crystal  symmetry  case  theory  volume [Å3/atom]  measured
L10 PtPd  P4/mmm  -  revTPSS  14.8  -
CaCdI₄  P2/m  -  PBE+D4  37.3  -
NaNbOH3  P-1  at 3 GPa  GGA-PBE  10.8  -
Cs₂FCl  P4/mbm  -  LDA  28.4  -
marcasite-type RuSb₂  -  ε_biax = -1% in the (001) plane  PET-OMat-S+D3(BJ) (machine-learned potential)  20.7  unstrained RuSb2 (Pnnm): volume 21.05 Å³/atom (diffraction)
GeO2  Cc  -0.75% biaxial strain in the (001) plane  GGA-PBE  16.7  unstrained GeO2 (P42/mnm): volume 9.26 Å³/atom (diffraction)
ordered W₀.₅Mo₀.₅SSe  P3m1  +1% strain applied along the [11-20] axis  GFN1-xTB (tight binding)  18.4  -
ordered Hf₀.₅Ti₀.₅O₂  Pmn2₁  external pressure of 5 GPa  GGA-PBE  11.4  -
Al2PAs  P3m1  -  r²SCAN+rVV10  21.6  -
MoSnS₂Te₂  P-6m2  external pressure of 6 GPa  rev-vdW-DF2  21.3  -
TaNbCo4  P-6m2  +1% biaxial strain in the (0001) plane  PET-OMat-S (machine-learned potential)  12.8  -
In₃Al₂BN₆  P31m  -  GGA-PBEsol  12.0  -
Sc5AlN6  P31m  -  SevenNet-l3i5 (machine-learned potential)  13.0  -
FeCo₆Pt₇  P4/mmm  -  MACE-MPA-0 (machine-learned potential)  13.6  -
10H-SiC  P3m1  -  PET-MAD-S 1.6 (machine-learned potential)  10.4  volume 10.34 Å³/atom (diffraction)
ordered Sn₀.₅Ge₀.₅Te  C2/m  ε_biax = -1.5% in the (100) plane  PET-MAD-S 1.6 (machine-learned potential)  29.3  -
Ba₂P  R-3m  -  PBE+D3(BJ)  47.6  -
tetragonal BaTiO₃  P4mm  ε_biax = +3% in the (110) plane  LDA  12.9  unstrained BaTiO3 (P4mm): volume 12.85 Å³/atom (diffraction)
NbP  I4₁md  -  CHGNet 0.3.0 (machine-learned potential)  16.2  -
cubic perovskite PbMoO₃  Pm-3m  -  GGA-PBE  13.0  -
CrNbC₂  R-3m  -  GGA-PBE  10.0  -
Li₃MnO₃  P4₂/mnm  -  PBE+U  10.4  -
ordered In₀.₂₅Ga₀.₅Al₀.₂₅Sb  Cm  -  PET-OMat-S (machine-learned potential)  31.7  -
GeAl  Cmmm  -  PET-OMAD-S (machine-learned potential)  17.5  -